{"compound": "Ca₂MnGaSe₅", "space_group": "No. 36", "method": "DFT-r2SCAN", "volume [Å³/atom]": 24.0}
{"compound": "SrPuO₄", "space_group": "No. 12", "method": "r²SCAN+U", "volume [Å³/atom]": 13.7}
{"compound": "LT-TbTiGe", "method": "DFT-r2SCAN", "volume [Å³/atom]": 21.2, "observed": "volume = 21.07 Å³/atom (diffraction)"}
{"compound": "Ba₄Y₂Cu₅PdO₁₄", "space_group": "No. 69", "method": "DFT-r2SCAN", "volume [Å³/atom]": 13.4}
{"compound": "Na2PtO3", "space_group": "Fddd", "method": "DFT-r2SCAN", "volume [Å³/atom]": 11.1, "observed": "volume = 11.17 Å³/atom (diffraction)"}
{"compound": "ordered Hf₀.₅Zr₁.₅SnC", "space_group": "No. 156", "method": "DFT-r2SCAN", "volume [Å³/atom]": 17.9}
{"compound": "ZrTi₂Ge", "space_group": "No. 63", "method": "DFT-r2SCAN", "volume [Å³/atom]": 18.1}
{"compound": "CuPuZrS4", "space_group": "Imma", "method": "DFT-r2SCAN", "volume [Å³/atom]": 22.2}
{"compound": "C18H14N2O4Zn", "space_group": "C2/c", "method": "r²SCAN+rVV10", "volume [Å³/atom]": 10.4}
{"compound": "RbCu₂PuBr₆", "space_group": "No. 148", "method": "r²SCAN+rVV10", "volume [Å³/atom]": 35.1}
{"compound": "Rb₂Pu₃TiO₁₂", "space_group": "No. 166", "method": "DFT-r2SCAN", "volume [Å³/atom]": 17.0}
{"compound": "Ti₃Co₂Ga", "space_group": "No. 123", "method": "DFT-r2SCAN", "volume [Å³/atom]": 14.1}